{"compound": "BeSe (beryllium selenide)", "space_group": "P42/mnm, No. 136", "method": "HSEsol", "theoretical energy gap [eV]": 3.58, "expt.": "BeSe (F-43m): band gap 4.0 eV"}
{"compound": "Ruddlesden-Popper Ba2S4Zr", "method": "G0W0 from r2SCAN", "minimum direct G0W0 band gap (r2SCAN starting point) [eV]": 2.01, "minimum direct gap minus fundamental gap from G0W0 on top of r2SCAN [eV]": 0.24}
{"compound": "GaPO4 (gallium phosphate)", "space_group": "I-4, No. 82", "method": "an optimally tuned hybrid with spin-orbit coupling", "theoretical energy gap [eV]": 9.28, "expt.": "GaPO4 (P3121): band gap 7.1 eV"}
{"compound": "Ac2MnNiO6", "space_group": "R-3, No. 148", "method": "r²SCAN", "net magnetization [μB per atom]": 0.50}
{"compound": "BeMn2Ni2", "space_group": "I4/mmm, No. 139", "method": "r2SCAN+rVV10", "ρ [g/cm³]": 7.24, "signed distance to the hull of all other phases (positive above) [meV per atom]": 29, "cohesive energy (E_coh) [eV/atom]": 4.40, "Fermi-level density of states [per eV per atom]": 0.39}
{"compound": "Br3CrTl", "space_group": "C2/c, No. 15", "method": "r2SCAN+rVV10", "net magnetization [μB per atom]": 0.00}
{"compound": "CaF6Sn", "space_group": "Fm-3m, No. 225", "method": "GGA-PBE", "E_f [eV/atom]": -3.06}
{"compound": "CNbW", "space_group": "P4/nmm, No. 129", "method": "r²SCAN", "average volume per atom [Å³ per atom]": 13.1}